Calculated properties

With r2SCAN, for the best-conducting or the mean polarisation, we obtain for cubic YSn3 a lowest plasmon energy for the most conductive or the average polarisation of 13.91 eV. With r2SCAN, of the electrons alone, at long wavelengths, we obtain for beta-GaS in P63/mmc an optical index n of 2.355 and a double refraction of 0.408. As measured, it has a refractive index of 2.715 (at 633 nm). With a constant relaxation time in PBEsol, we obtain for Rb3Au3P2 in R-3m (temperature: 600, doping: 19) a thermoelectric power from the band structure alone for 10¹⁹ electrons/cm³ at 600 K of -426 uV/K and a CRTA Seebeck coefficient α at n_h = 10¹⁹ cm⁻³ and T = 600 K of 479 uV/K. With DD-r2SCANH with spin-orbit coupling, we obtain for BaTaNbO6 in Pmc21 an offset of the lowest direct gap above the band gap computed with DD-r²SCANH of 0.58 eV. Calculations on NaAlF4 in Pnc2 with HSE06 yield a calculated direct gap E_g^dir of 9.29 eV. Calculations on AgHgGaTe3 in Cc with HSE06+D3 yield a formation energy of -0.26 eV/atom. With DD-RSH-CAM with spin-orbit coupling, we obtain for InHI2 in Immm a calculated difference between the lowest direct and fundamental band gaps (E_dir − E_g) in DD-RSH-CAM of 1.10 eV. Calculations on RhPtBe2 in P4/mmm with r²SCAN yield a formation energy of -0.77 eV/atom. Calculations on KPt3P4 in P6/mmm with r²SCAN yield an ω_max(Γ) without LO-TO splitting of 569 cm^-1 and a lowest optical phonon frequency of -122 cm^-1. Calculations on Si2O(PO4)2 in C2/m with r2SCAN, of the electrons alone, at long wavelengths yield an optical index n of 1.489 and a double refraction of 0.064. With r²SCAN, we obtain for CaC6 in P6/mmm a theoretical density of 2.56 g/cm³, an energy above the convex hull of competing phases of 42 meV per atom, a cohesive energy E_c of 6.88 eV/atom and a DOS at the Fermi level of 0.22 per eV per atom. With r2SCAN+rVV10, we obtain for CaNH in R3m an effective mass of electrons of 0.48 m_0. Calculations on LiSnBr3 in P63 with r2SCAN+rVV10 yield a theoretical density of 4.21 g/cm³, an energy above the convex hull of competing phases of 42 meV per atom and a cohesive energy E_c of 3.06 eV/atom. Calculations on Na3Hg6Sn4F23 in P1 (gap: G0W0, wavelength: 589, thickness: 500) with r2SCAN with independent particles and G0W0's gap yield a polarization-dependent absorption edge shift of 0.00 eV, an absorption coefficient at 589 nm of 0.00 per μm, a photovoltaic efficiency limit for an absorber thickness of 500 nm of 0.0 %, an IPA optical dielectric constant of 2.89 and a reciprocal dispersive power of 20.0. With r²SCAN, we obtain for Y2CI in P63/mmc a G of 51.1 GPa and a Young's modulus of 124 GPa. Calculations on Y3CdO in Pm-3m with r²SCAN yield a phonon-limited resistivity at room temperature along the most conductive direction (r2SCAN) of 26.15 μΩ-cm, a resistivity anisotropy ρ_max/ρ_min (r2SCAN) of 1, a r2SCAN electron-phonon resistivity at 77 K in the Ziman approximation of 3.58 μΩ-cm, a r2SCAN phonon-limited TCR at room temperature of 0.38 % per K, a τ_Drude (300 K, r2SCAN) of 19.6 fs and a Drude plasma frequency calculated with r2SCAN of 3.09 eV. Calculations on K2Be2TeS4 in Cmcm with r2SCAN, of the electrons alone, at long wavelengths yield a double refraction of 0.763 and an optical index n of 2.280. With HSE06, we obtain for double perovskite Ca3WO6 a formation energy of -2.85 eV/atom. In experiments on it, the formation enthalpy is -2930.5 kJ/mol (298 K). With PBEsol, we obtain for In2TaSe2 in R3m a lowest principal resistivity ρ_min at room temperature (phonon scattering only) of 30.12 μΩ-cm, a maximum-to-minimum directional resistivity ratio of 3.29, a phonon-limited electrical resistivity at 77 K from the Ziman formula of 8.90 μΩ-cm, a phonon-limited temperature coefficient of resistivity α (300 K) of 0.34 % per K, an electron momentum relaxation time at room temperature (Drude model) of 5.9 fs and a ħω_p (PBEsol) of 4.61 eV. With anisotropic Eliashberg theory in PBEsol, we obtain for Li2PdPb in F-43m a T_c (aniso. Eliashberg) of 0.5 K. Calculations on CuSiBO4 in I-4 with r²SCAN yield a theoretical density of 3.96 g/cm³, an energy above the convex hull of competing phases of 131 meV per atom and a cohesive energy E_c of 5.94 eV/atom. Calculations on Zn2(NH2)F3 in C2 with r2SCAN+rVV10 yield a theoretical density of 4.35 g/cm³ and a cohesive energy E_c of 3.55 eV/atom. With r2SCAN+rVV10, we obtain for Nb2CdC in R-3m a theoretical density of 8.26 g/cm³, an energy above the convex hull of competing phases of 53 meV per atom, a cohesive energy E_c of 6.05 eV/atom and a DOS at the Fermi level of 0.47 per eV per atom. Calculations on CsAsTeO6 in P312 with r²SCAN yield a theoretical density of 4.75 g/cm³, an energy above the convex hull of competing phases of -40 meV per atom and a cohesive energy E_c of 3.94 eV/atom. Calculations on RbB2F7 in C2 with r²SCAN yield an optical dielectric constant of 1.83. With r²SCAN, we obtain for Li3NiH in Pm-3m a formation energy of 0.05 eV/atom. With r²SCAN, we obtain for Cs3OF in R-3 a theoretical density of 4.54 g/cm³ and a cohesive energy E_c of 2.94 eV/atom. Calculations on Cd2Al3O6 in I-43m with an independent-particle absorption spectrum (r2SCAN, shifted to HSE06's gap) yield an optical anisotropy Δn (589 nm) of 0.000, a refractive index n (λ = 589 nm) of 1.93 and a calculated optical absorption edge minus bandgap of 0.06 eV. With r²SCAN, we obtain for BaCaCuGa in Amm2 a net spin moment of 0.00 Bohr magnetons per atom. Calculations on LuNbN2 in P63/mmc with r2SCAN, of the electrons alone, at long wavelengths yield an optical index n of 4.350 and a double refraction of 0.875. With HSE06, we obtain for BiTeCl in P63mc a calculated direct gap E_g^dir of 1.84 eV. In the lab, BiTeCl (P63mc) shows a band gap of 0.77 eV (an absorption edge that doping may raise slightly, at 5 K, by infrared transmission, on thin flakes). Calculations on L11 PtCu in R-3m with r²SCAN yield a theoretical density of 15.68 g/cm³, an energy above the convex hull of competing phases of -21 meV per atom and a DOS at the Fermi level of 0.37 per eV per atom. In experiments on PtCu (hongshiite, R-3m), the density is 15.75 g/cm³.